DFT results

Within HSE, Se_{O} (site 1 of 2) in rhombohedral TaInNi2O6 [R3, no. 146] (on 1 of 24 sublattice sites) is found to have a calculated largest energy gap near the Fermi level of 3.453 eV, a calculated HOMO-LUMO gap of 3.453 eV, a net spin magnetic moment per cell of 0.000 μB and a maximum spin magnetic moment on a single atom of 1.736 μB.

Measurements on Sr3SiO (Pnma) find an optical gap of 0.84 eV (from a Tauc plot for a direct gap, at room temperature, by diffuse reflectance, on a pressed powder). Within r²SCAN, Ge substituting for Si in Sr3SiO [Pnma] (1 in 8) is found to have a calculated largest energy gap near the Fermi level of 0.601 eV and a calculated HOMO-LUMO gap of 0.601 eV.

A neutral Ga vacancy (site 5 of 6) in Ga8N7P [Cm] (32-atom cell) was studied in MS1 (remark: doubtful: the moment doesn't fit the electron count, so bands are partly filled on this k-mesh), where its calculated largest energy gap near the Fermi level equals 0.719 eV and its calculated HOMO-LUMO gap equals 0.000 eV.

Bi_{Te} in orthorhombic Zn4Se3Te [Amm2, no. 38] (on 1 of 4 sublattice sites) was studied in r2SCAN+D4 (remark: doubtful), where its calculated largest energy gap near the Fermi level equals 0.429 eV.

Within evGW0@r2SCAN, triclinic HgMgSe2 [P1, no. 1] is found to have a calculated largest energy gap near the Fermi level of 1.799 eV and a calculated HOMO-LUMO gap of 1.799 eV.

Within DD-r2SCANH, Ag2CdZn3Ga2S8 [P1] is found to have a calculated largest energy gap near the Fermi level of 3.113 eV and a calculated HOMO-LUMO gap of 3.113 eV.

cubic copper(I) tetracyanoborate [P-43m, no. 215] was studied in HSE, where its calculated largest energy gap near the Fermi level equals 4.821 eV and its calculated HOMO-LUMO gap equals 4.821 eV.

Within HSE, monoclinic Zn7MgS4Se4 [Cm, no. 8] is found to have a calculated largest energy gap near the Fermi level of 2.765 eV and a calculated HOMO-LUMO gap of 2.765 eV.

V_{Mg}^{0} (next to 4 S) in monoclinic Cd2Mg2S3Se [Cm, no. 8] (32-atom supercell) was studied in TPSSh, where its calculated largest energy gap near the Fermi level equals 1.782 eV, its calculated HOMO-LUMO gap equals 0.000 eV, its net spin magnetic moment per cell equals 2 μB and its maximum spin magnetic moment on a single atom equals 0.349 μB.

Experimentally, undoped PbS (galena, Fm-3m) has a band gap of 0.4 eV. Within sX-LDA, Mg_{Pb} in galena (lead sulfide) [Fm-3m, no. 225] (doped with 6.25% magnesium) is found to have a calculated largest energy gap near the Fermi level of 0.484 eV and a calculated HOMO-LUMO gap of 0.484 eV.

Within DD-RSH-CAM, rhombohedral potassium hexachlorocadmate [R-3c, no. 167] is found to have a calculated largest energy gap near the Fermi level of 7.838 eV and a calculated HOMO-LUMO gap of 7.838 eV.

Sn_{Ge} (9-fold site) in triclinic Pt5Ta4Ge5 [P1, no. 1] (on 1 of 10 sublattice sites) was studied in SCAN0, where its calculated largest energy gap near the Fermi level equals 2.439 eV and its calculated HOMO-LUMO gap equals 2.439 eV.

Bi substituting for S (site 8 of 8) in Cd3HgS4 [P1] (1 in 16) was studied in HSE12, where its calculated largest energy gap near the Fermi level equals 0.211 eV and its calculated HOMO-LUMO gap equals 0.000 eV.

Ba_{Cs} in tetragonal FeNaCs2Br6 [I4/mmm, no. 139] (on 1 of 6 sublattice sites) was studied in HSE (remark: not the ground state; doubtful: the cell's symmetry or starting geometry may have kept it from a lower structure), where its calculated largest energy gap near the Fermi level equals 1.072 eV and its calculated HOMO-LUMO gap equals 0.000 eV.

Within HSE, Hg_{Zn} (site 3 of 4) in tetragonal Zn8S7Se [P-4m2, no. 115] (doped with 12.5% mercury) is found to have a calculated largest energy gap near the Fermi level of 2.268 eV and a calculated HOMO-LUMO gap of 2.268 eV.

Within HSE, Sn_{Ga} in hexagonal GaYO3 [P63cm, no. 185] (on 1 of 6 sublattice sites) is found to have a calculated largest energy gap near the Fermi level of 3.496 eV and a calculated HOMO-LUMO gap of 0.000 eV.

monoclinic Sn4Ge4SSe7 [Pm, no. 6] was studied in DD-r2SCANH, where its calculated largest energy gap near the Fermi level equals 1.134 eV and its calculated HOMO-LUMO gap equals 1.134 eV.

Within DD-RSH-CAM, monoclinic PtSn3S5Se3 [Pm, no. 6] is found to have a calculated largest energy gap near the Fermi level of 1.539 eV and a calculated HOMO-LUMO gap of 1.539 eV.

Within HSE, a neutral O interstitial in TlMnAlF6 [P312] (27-atom cell) (remark: doubtful) is found to have a calculated largest energy gap near the Fermi level of 1.804 eV, a calculated HOMO-LUMO gap of 1.804 eV, a net spin magnetic moment per cell of 13 μB and a maximum spin magnetic moment on a single atom of 4.650 μB.

In experiments on GeSe (Pnma), the band gap is 1.08 eV (indirect). Within mBEEF, alpha-GeSe [Pnma] is found to have a calculated largest energy gap near the Fermi level of 1.127 eV and a calculated HOMO-LUMO gap of 1.127 eV.

orthorhombic Pt3Cs2S4 [Fmmm, no. 69] was studied in HSE, where its calculated largest energy gap near the Fermi level equals 2.681 eV and its calculated HOMO-LUMO gap equals 2.681 eV.

Within rev-vdW-DF2, monoclinic HfPbTl2Se4 [C2/c, no. 15] is found to have a calculated largest energy gap near the Fermi level of 0.539 eV and a calculated HOMO-LUMO gap of 0.539 eV.

Within PBEsol+D3(BJ), Au substituting for Be in BeH2O2 [P212121] (1 in 8) is found to have a calculated largest energy gap near the Fermi level of 2.683 eV and a calculated HOMO-LUMO gap of 0.368 eV.

Within HSE, La_{i}^{0} in monoclinic RuLa2CaO6 [P21/c, no. 14] (40-atom supercell) (remark: doubtful) is found to have a calculated largest energy gap near the Fermi level of 1.797 eV.